Calculated properties

| formula | space group | case | method | remark | result | observed |
|---|---|---|---|---|---|---|
| Th3Sb2F6 | P-62m | - | a fit to the RPA's screening (on r2SCAN's bands) | - | inverse range of the screening 1.26 Å⁻¹ | - |
| KAgSe | P4/nmm, #129 | - | r2SCAN+rVV10 | - | shear modulus 15 GPa; Young's modulus 40 GPa | - |
| Ba3Pt2ZnSi3 | P-62m, #189 | - | r²SCAN | - | shear modulus 18 GPa; Young's modulus 50 GPa | - |
| CsSc3HfS6 | P2_1/m, #11 | - | r²SCAN | - | bulk modulus 44 GPa | - |
| Dy2Ti2O7 | Fd-3m | (331) surface | r²SCAN | - | surface energy 1.24 J/m2 | - |
| Cs2As6Te | Cm, #8 | - | r2SCAN+rVV10 | - | net magnetic moment 0.00 μB/atom | - |
| Mg5Zn14AlO(OH)20F19 | P1 | - | r²SCAN | - | electronic permittivity by r2SCAN 2.70 | - |
| Ba2PdO3 | Immm, #71 | - | r2SCAN+rVV10 | - | volume 17.3 Å³/atom | volume 17.39 Å³/atom (diffraction) |
| Sr3La4O3 | I4/mmm, #139 | - | r2SCAN+rVV10 | - | bulk modulus 43 GPa | - |
| Pt2Be | P-3m1, #164 | - | r2SCAN+rVV10 | - | shear modulus 81 GPa; Young's modulus 218 GPa | - |
| V5B6 | Cmmm, #65 | - | r²SCAN | - | net magnetic moment 0.00 μB/atom | - |
| BaZn3(NH2)3F5 | P1, #1 | - | r²SCAN | - | hole self-trapping energy 1.71 eV; depth of the self-trapped hole's level 3.43 eV | - |
| Ca3B2N4 | R-3m, #166 | - | r²SCAN | - | formation energy -1.35 eV/atom | Ca3B2N4 (phase not stated): formation enthalpy -1062.1 kJ/mol (298 K, oxide melt solution calorimetry) |
| pyrochlore Tl2Pt2O7 | - | - | the study of doping limits (r2SCAN, against HSE06's band edges) | - | p-type doping limit above the valence-band top 0.60 eV; n-type doping limit below the conduction-band bottom -1.02 eV | - |
| AgMg2GaS4 | I-42m, #121 | - | r²SCAN | - | formation energy -1.14 eV/atom | - |
| HfZrI8 | P2, #3 | - | r²SCAN | - | formation energy -1.07 eV/atom | - |
| CuTcO4 | I4_1/a, #88 | - | r²SCAN | - | density 4.73 g/cm³; energy above competing phases 57 meV/atom; cohesive energy 4.82 eV/atom | - |
| Bi3Sb2I2F13 | Cc, #9 | - | r2SCAN+D4 | - | formation energy -2.27 eV/atom | - |
| Ag2BiIF4 | P4/mmm | (001) surface | r²SCAN | - | surface energy 0.29 J/m2 | - |
| InSiTe3 | R-3, #148 | - | HSE06+D3 | - | volume 28.9 Å³/atom | - |
| CuGa3O5 | P-6m2 | (0001) surface | r2SCAN+U+rVV10 | may be polar | surface energy 1.98 J/m2 | - |
| Li2AgI3 | Cmc2_1, #36 | - | HSE | - | calculated band gap 4.23 eV | - |
| PbF2 | P42/mnm | - | HSE | - | formation energy -2.34 eV/atom | PbF2 (phase not stated): formation enthalpy -159 kcal/mol (298 K) |
| LuMo(PO4)3 | P21/c | (001) surface | r²SCAN | - | surface energy 0.55 J/m2 | - |
| M'-YTaO4 | P2/c | - | r²SCAN | - | hole self-trapping energy 0.50 eV; depth of the self-trapped hole's level 1.84 eV | - |
| Ba3SrTe2Se2 | Pm | - | r2SCAN+rVV10 | - | formation energy -2.22 eV/atom | - |
| SrPt5P3 | Cmcm, #63 | - | r²SCAN | - | net magnetic moment 0.00 μB/atom | - |
| Sc9Al4N6 | C2/m, #12 | - | r²SCAN | - | net magnetic moment 0.00 μB/atom | - |
| Zr3O | Imma, #74 | - | r²SCAN | - | bulk modulus 140 GPa | - |
| Co5Al3(221) surface | Cmmm, #65 | - | r²SCAN | - | surface energy 2.32 J/m2 | - |
| MgCd4O5 | I-4, #82 | - | HSE | - | volume 15.3 Å³/atom | - |
| MgInAsTe | R3m, #160 | - | r2SCAN+rVV10 | - | formation energy -0.65 eV/atom | - |